Calculated properties

HISS predicts that PdPtAu2Cu2In2 in C222, no. 21 has a cell volume per atom of 16.0 Å³/atom.

HSE06 gives Hg4SSeTe2 in I-42m, no. 121 a cell volume per atom of 31.5 Å³/atom.

PET-OMAD-S+D3(BJ) (machine-learned potential) gives TlMgInI2Br4 in C2 a cell volume per atom of 32.7 Å³/atom.

r²SCAN+D3(BJ)-ATM predicts that BaSrS2O8 in P-3m1, no. 164 has a cell volume per atom of 16.8 Å³/atom.

LDA gives δ-TiN (under biaxial strain of -1.2% in the (111) plane) a cell volume per atom of 9.0 Å³/atom. In experiments on unstrained TiN (Fm-3m), the volume is 9.49 Å³/atom (diffraction).

HSE06 predicts that MgBeGe2P4 in I-4, no. 82 (under biaxial strain of -2.4% in the (001) plane) has a cell volume per atom of 19.1 Å³/atom.

r²SCAN predicts that Mg2GaSbN4 in Pmn2_1, no. 31 has a cell volume per atom of 12.8 Å³/atom.

HISS predicts that Cs2SI4 in I4/mmm, no. 139 has a cell volume per atom of 51.9 Å³/atom.